Simulation summary

| compound | space group | case | lab value | theory | remark | result |
|---|---|---|---|---|---|---|
| TiMo₂S₃Se₃ | Cm | - | - | r²SCAN+D3(BJ) | - | calculated smallest valence-to-conduction band gap at the same k-point 0.316 eV |
| BaMgCo5P2 | P4/mmm | - | - | MACE-MPA-0 (machine-learned potential) | - | mean atomic volume 15.5 Å^3/atom |
| Tl₂Te | P3̄m1 | +4.5% biaxial strain in the (0001) plane, other dimensions held | - | HSE06 | doubtful: two programs disagree under PBEsol | total energy per atom referenced to zero strain 17.63 meV atom⁻¹ |
| Bi₂Se₂Te | R3m | - | Bi2Se2Te (R-3m): volume = 29.43 Å³/atom (diffraction) | LDA | - | mean atomic volume 28.9 Å^3/atom |
| alpha-ZrSi | - | - | formation enthalpy = -37 kcal/mol (FeB type, 298 K) | r²SCAN-L | doubtful: it includes the strain energy of another functional's geometry | ΔHf -0.88 eV atom⁻¹ |
| Tc₃Si₂Te₆ | P3̄1c | - | - | MS0 | doubtful: a missing or small moment may come from starting with too little spin, or none | electronic DOS in a window of about ±0.4 eV centered on the Fermi energy 0.432 states/eV per atom |
| MgBe₃Ge₄P₈ | C2 | -0.75% biaxial strain in the (001) plane | - | HSE12 | - | calculated band gap Eg 1.95 eV |
| Au₄Ag₂Sn₃ | C2/m | - | - | HSE06 | - | mean atomic volume 20.3 Å^3/atom |
| ordered SrHf₀.₅Ti₀.₅Se₃ | P4mm | - | - | HSE06 | doubtful: it includes the strain energy of another functional's geometry | ΔHf -1.52 eV atom⁻¹ |
| ScBiO₃ | Cc | at 2.5 GPa | - | HSEsol | - | calculated band gap Eg 3.65 eV |
| BaCa₅O₆ | C2/m | +3% biaxial strain in the (001) plane | - | HSE06 | - | unit-cell parameter a 6.245 Å; b-axis lattice constant 10.83 Å; lattice constant c 5.962 Å; density ρ 3.812 g/cc; average nearest-neighbour interatomic distance 2.389 Å; shortest Ca–neighbor distance in the first coordination shell 2.339 Å |
| HfCrAl₆ | P4/mmm | - | - | r2SCAN | - | magnetic moment per atom 0.29 μB per atom |
| Cu3Ti-type Cu₃Sn | - | +2.4% uniaxial strain along [010] | - | r2SCAN | - | electronic DOS in a window of about ±0.2 eV centered on the Fermi energy 0.251 states/eV per atom; total energy per atom referenced to zero strain 2.259 meV atom⁻¹; uniaxial stress (+ tensile, − compressive) 2.220 GPa |
| La2TeS | R-3m | - | - | PET-OMat-S (machine-learned potential) | - | frequency of the lowest Γ-point optical mode (negative values denote imaginary frequencies) 100.6 cm⁻¹ |
| Al₂S₃ | I4₁md | - | - | r2SCAN | - | bulk modulus B0 35 GPa |
| IrCuC₄ | Cmmm | - | - | PBEsol | - | frequency of the lowest Γ-point optical mode (negative values denote imaginary frequencies) 98.40 cm⁻¹ |
| YZn₂Al | P6₃/mmc | on the lattice of YPd2Al | - | MS-PBEl | - | electronic DOS in a window of about ±0.2 eV centered on the Fermi energy 0.218 states/eV per atom |
| Rb2Ga2As2O | C2/m | on the lattice of Rb2In2As2O | - | LAK | - | calculated band gap Eg 0.69 eV |
| Y₃CuO | P4/mbm | - | - | MACE-MPA-0 (machine-learned potential) | - | bulk modulus B0 76 GPa |
| VTe | Cmcm | on the lattice of VSe | - | r2SCAN | - | magnetic moment per atom 0.00 μB per atom |
| tetragonal Mo2B | I4/mcm | +1% uniaxial strain along [001] | - | vdW-DF3-opt1 | - | electronic DOS in a window of about ±0.2 eV centered on the Fermi energy 0.703 states/eV per atom |
| Pd₄Te₃SeBr₈ | Cm | - | - | HSE06+D3(BJ) | - | calculated band gap Eg 0.94 eV |
| Bi₂S₂Se | Pnnm | - | - | r2SCAN | - | harmonic mean of the directional hole effective masses 0.255 mₑ |
| TlGaSeTe | P6̄m2 | -3% biaxial strain in the (0001) plane | - | rev-vdW-DF2 | - | total energy per atom referenced to zero strain 4.092 meV atom⁻¹; mean in-plane stress σ∥ (positive = tensile) -0.284 GPa |